1. InN: r2SCAN+D3(BJ) (remark: without LO-TO splitting) maximum zone-center phonon frequency (no LO-TO splitting) 580 cm-1 [experimental value: InN (F-43m): highest zone-centre phonon = 457 cm⁻¹ (film, Raman scattering)]
2. rhombohedral Co2Cu4Pt (space group R3m): MACE-MPA-0 (machine-learned potential) single-crystal elastic constant C44 50.49 GPa
3. rutile TiO2 (space group P42/mnm): GGA-PBE volume 10.7 Å3/atom [experimental value: volume = 10.41 Å³/atom (diffraction)]
4. CaCoGe2 (space group Immm): GGA-PBE magnetic moment 0.00 Bohr magnetons per atom
5. Mo3Si (space group Fm-3m): GGA-PBE density 8.796 g/cm³, average nearest-neighbor distance ⟨d_NN⟩ 2.686 Å, a 6.202 Å, mean Mo-site bond distance (CN = 8) 2.686 Å [experimental value: Mo3Si (cubic, Pm-3n): density = 8.94 g/cm³]
6. dolomite-type C2CdMgO6: GLLB-SC electron effective mass 0.87 mₑ
7. monoclinic NbS4W (space group Cm): PBE+D3(BJ) DOS near E_F (about ±0.2 eV) 0.452 states/eV per atom
8. monoclinic Ga2LiMg (space group P2/m): r²SCAN density 4.201 g/cm³, average nearest-neighbor distance ⟨d_NN⟩ 2.770 Å, cell length c 7.083 Å, β angle of the conventional unit cell 104.2 deg